Calculations on CrSCl (Pmmn) with r²SCAN+rVV10 yield a density of 3.32 g/cm³, an energy above competing phases of 0 meV/atom and a cohesive energy of 4.01 eV/atom.
As measured, Na2Mn3O7 (P-1) has a volume of 11.43 Å³/atom (diffraction). Calculations on Na2Mn3O7 (P-1) with r²SCAN yield a volume of 11 Å³/atom.
Calculations on AsSeS (C2/m) with r²SCAN+rVV10 yield a formation energy of 0.0 eV/atom.
In experiments on CaO (Fm-3m), the band gap is 7.09 eV (rock-salt). Calculations on CaO with GW (G0W0@r²SCAN) yield a calculated band gap of 6.5 eV.
Calculations on Ni4Cr (I4/m) with revTPSS yield a largest atomic moment of 0.95 μB, a magnetisation of 0.00 T, a size of the spin polarisation at Fermi level of 0.00 % and a lead of parallel spins over the best other order of -8.9 meV per magnetic atom.
Calculations on Al5NiY (P4/mmm) with r²SCAN yield a volume of 17 Å³/atom.
With G0W0@r²SCAN (with r²SCAN's spin-orbit coupling added), we obtain for InP a calculated excess of the least direct gap over the band gap by G0W0 with spin-orbit coupling of 0.00 eV.
Calculations on SrLaO2(O2) (Cm) with r²SCAN yield a volume of 17 Å³/atom.
Calculations on Nb2HfB4 (Immm) with r²SCAN yield a volume of 11 Å³/atom.
Calculations on La2BaSe4 (I-42d) with HSE06 yield a volume of 28 Å³/atom.
With LAK, we obtain for Cs2Zn3SiP4 (C222) a formation energy of -0.5 eV/atom.
Calculations on Zn3TeSe2 (Cc) with HSEsol yield a magnetic moment of 0.0 μB/atom.
Calculations on ZrNF (R-3m) with r²SCAN yield a volume of 14 Å³/atom.
With PBEsol+DMFT at 600 K, we obtain for MoCr2Ba3O9 (P6_3/mmc) a magnetic ions' share of the states at the poorer edge of the gap by DMFT, taken as 0 if there is no gap or a wide band sets it of 5 %.
With r²SCAN, we obtain for Hf3BN2 (Immm) a shear modulus of 181 GPa and a Young's modulus of 434 GPa.
Calculations on RuCoMn6 (C2/m) with r²SCAN yield a volume of 13 Å³/atom.